beta-brass (CuZn)
functional: DFT (LDA)
remark: without LO-TO splitting
highest zone-center phonon: 217 cm⁻¹

polar orthorhombic HfO2 [No. 29], under +3% shear between [100] and [010]
functional: DFT-PBE
hole mass (harmonic mean over directions): 2.101 m_e

trigonal As2 Ga1 In2 Sb1 [No. 164]
functional: MACE-MPA-0 (machine-learned potential)
bulk modulus: 57 GPa

trigonal Hf3Zr3Al6C10 (hafnium zirconium aluminum carbide) [No. 164]
functional: DFT-PBEsol
lattice constant a: 3.324 Å
lattice constant c: 27.39 Å
density: 6.914 g/cm³
mean distance to the nearest neighbour: 2.131 Å

trigonal ordered BiTe0.5Se0.5 [No. 156], -1.5% uniaxial strain parallel to [1-100]
functional: PET-MAD-S 1.6+D3(BJ) (machine-learned potential)
energy relative to the unstrained cell: 0.930 meV/atom
uniaxial stress, positive in tension: -0.608 GPa

rhombohedral ordered ZnS0.5Se0.5 [No. 160], +1.2% uniaxial strain parallel to [0001]
functional: Stillinger-Weber (force field)
energy relative to the unstrained cell: 1.064 meV/atom
uniaxial stress, positive in tension: 1.334 GPa

monoclinic Sc5Ga2N7 (scandium gallium nitride) [No. 12]
functional: PET-OMAD-S (machine-learned potential)
shear modulus (Hill average): 130.8 GPa
Young's modulus (Hill average): 323.4 GPa

tetragonal ordered Hf0.5Zr0.5O2 [No. 115], under +2.25% shear between [110] and [001]
functional: HSE06@PBE
computed smallest direct gap: 6.359 eV

monoclinic Nb-W-Mo compound NbW2Mo [No. 12], C2/m ordering, 44% unlike pairs
functional: DFT-PBEsol
density of states within about 0.4 eV of the Fermi level: 0.444 states/eV per atom
energy relative to the P2/m order: 0.393 meV/atom

full-Heusler MnCo2Si
functional: DFT (r2SCAN)
volume: 11.0 Å³ per atom
experiment: volume 11.09 Å³/atom (diffraction)

tetragonal Ru-Ni-Cu compound RuNi2Cu2 [No. 139]
functional: PET-OMat-S (machine-learned potential)
bulk modulus: 188 GPa

hexagonal CrB2 (chromium boride) [No. 194]
functional: MACE-MPA-0 (machine-learned potential)
bulk modulus: 322 GPa
experiment: CrB2 (P6/mmm): bulk modulus 228 GPa